C15 Ru₂La (No. 227) by rVV10 -> volume 19.7 Å³ per atom [experiment: volume 19.05 Å³/atom (diffraction)]
zinc-blende InP (No. 216) by LAK -> longitudinal speed of sound 5.03 km/s, transverse speed of sound 2.80 km/s, Debye temperature 307 K [experiment: longitudinal speed of sound 5.13 km/s, transverse speed of sound 3.1 km/s, Debye temperature 321 K (zincblende, 0 K)]
B11 AuTi by HSE06+D3 -> energy of formation -0.45 eV per atom
CsCl-type TlBr (No. 221) by HSE06 -> calculated band gap 2.67 eV [experiment: band gap 2.7 eV]